Calculated properties

ordered WGe0.2Si1.8 [Fmm2], (001)-plane biaxial strain: -3% by PBE -> atomic volume 13 Å3/atom
WSSe [R3m] by PBE+D3(BJ) -> lattice constant a 3.220 Å, cell length c 18.55 Å, density ρ 8.820 g/cm³, average nearest-neighbor distance ⟨dNN⟩ 2.452 Å
Ni2NF [P-4m2] by LDA -> calculated energy gap 0.0 eV
ReMo3S5Te3 [P3m1] by rev-vdW-DF2 -> average DOS within approximately ±0.4 eV of the Fermi level 0.263 states/eV per atom
tungsten niobium antimonide WNbSb2 [P-6m2] by MACE-MPA-0 (machine-learned potential) (remark: doubtful: it relaxed to a cell whose proportions differ from the given one's by over 8%; without LO-TO splitting) -> ω_max(Γ) 208 cm^-1
ordered AlAs0.5Sb0.5 [P-4m2], fixed Ga2AsSb cell by PBEsol -> elastic stiffness constant C33 93.80 GPa, elastic stiffness constant C44 42.65 GPa, Poisson's ratio (Voigt–Reuss–Hill average) 0.277, aggregate compressional wave velocity VP 5.178 km s⁻¹, shear sound speed (polycrystalline) 2.876 km s⁻¹, Debye temperature (elastic) 322.9 K
HfSnGe2O8 [I-4] by HSE06@PBE -> calculated energy gap 4.2 eV
B2 titanium nickelide by r2SCAN -> average DOS within approximately ±0.2 eV of the Fermi level 1.262 states/eV per atom, mean Fermi velocity ⟨vF⟩ 3.613 10⁵ m/s
erbium iron germanide ErFe10Ge2 [P4/nmm] by PBE -> lattice constant a 8.358 Å, cell length c 4.861 Å
pyrochlore lutetium dititanate by PBEsol -> ⟨ε∞⟩ 6.124, direction-averaged n(0) 2.475, Δn (ne − no) 0.000
GaAl3N4 [P3m1], -0.8% uniaxial strain along [0001] by PET-MAD-S 1.6+D3(BJ) (machine-learned potential) -> atomic volume 11 Å3/atom
MoVTi2Se8 [P2/m] by PBE -> average DOS within approximately ±0.4 eV of the Fermi level 0.564 states/eV per atom, spin polarization around the Fermi energy 17.37 %, highest spin moment of any atom 0.937 Bohr magnetons
hafnium germanate [I4_1/a], +4.5% [100]/[001] shear strain by r2SCAN (remark: doubtful) -> direction-averaged hole mass mh (harmonic mean) 1.360 m_e
InAlPSb [Pmm2], +1% biaxial strain in the (001) plane by PBE -> strain energy Es 1.268 meV atom⁻¹, average in-plane stress (tensile positive) 0.818 GPa
ordered CuCl0.2Br0.8 [I4/mmm] by r2SCAN (remark: doubtful: it includes the strain energy of another functional's geometry) -> formation enthalpy -0.3 eV/atom
barium yttrium copper oxide Ba2YCu3O8 [P4/mmm], (001)-plane biaxial strain: +2% by r2SCAN -> average DOS within approximately ±0.4 eV of the Fermi level 0.475 states/eV per atom, strain energy Es 9.319 meV atom⁻¹, average in-plane stress (tensile positive) 6.266 GPa
lithium hafnium oxide Li8HfO6 [R-3] by PBE0@PBE -> calculated energy gap 8.1 eV
TaSi2C3 [P3m1], +0.5% biaxial strain in the (0001) plane by PBEsol -> lattice constant a 3.173 Å, cell length c 8.028 Å, density ρ 6.481 g/cm³, average nearest-neighbor distance ⟨dNN⟩ 1.935 Å, min. Ta–1NN distance 2.041 Å, maximum first-shell Ta–neighbour separation r_max 2.151 Å
hafnium zirconium titanium oxide HfZrTi2O8 [P422] by revTPSS (remark: doubtful: it includes the strain energy of another functional's geometry) -> formation enthalpy -3.2 eV/atom
Al2AsP [P-4m2], -1.5% uniaxial strain along [001] by LDA -> mean transverse strain ε_trans 0.514 %
copper indium fluoride CuInF4 [Cmmm] by PBE -> atomic volume 15 Å3/atom
L12 PdCu3 [Pm-3m], (001)-plane biaxial strain: +2% by PBEsol -> density ρ 9.991 g/cm³, average nearest-neighbor distance ⟨dNN⟩ 2.574 Å, min. Pd–1NN distance 2.574 Å, maximum first-shell Pd–neighbour separation r_max 2.637 Å, relative change in the (001) interplanar spacing -2.888 %
intermetallic CoPtCu [P3m1] by PBEsol -> formation enthalpy 0.0 eV/atom
rock-salt copper monoxide by PBE -> formation enthalpy -0.5 eV/atom; vs lab value: CuO (C2/c): formation enthalpy = -37.1 kcal/mol, or -0.804 eV/atom (298 K)
rutile MgF2 [P42/mnm] by r2SCAN+rVV10 -> calculated minimum direct band gap 7.748 eV; vs lab value: band gap = 12.4 eV (reflectance)
ordered Cd0.8Hg0.2S [Cm] by HSE06@PBE -> calculated energy gap 1.6 eV
CaTiO2Te [P3m1] by r2SCAN -> atomic volume 16 Å3/atom
HfVAsP [Imm2] by PET-OMat-S (machine-learned potential) (remark: without LO-TO splitting) -> ω_max(Γ) 341 cm^-1
CdCl2 [P-3m1] by optB88-vdW -> formation enthalpy -1.4 eV/atom; vs lab value: CdCl2 (C19, R-3m): formation enthalpy = -389 kJ/mol (298 K)
strontium calcium hafnium oxide SrCaHf2O6 [I-42m], fixed SrCaTi2O6 cell by r2SCAN -> me* 0.86 m_e
CuGaW2O8 [P2], -1% uniaxial strain along [100] by PBE (remark: doubtful) -> direction-averaged hole mass mh (harmonic mean) 3.176 m_e
rock-salt zirconium(III) nitride [Fm-3m] by PBE -> formation enthalpy -2.0 eV/atom; vs lab value: formation enthalpy = -88 kcal/mol, or -1.91 eV/atom (rock-salt, 298 K)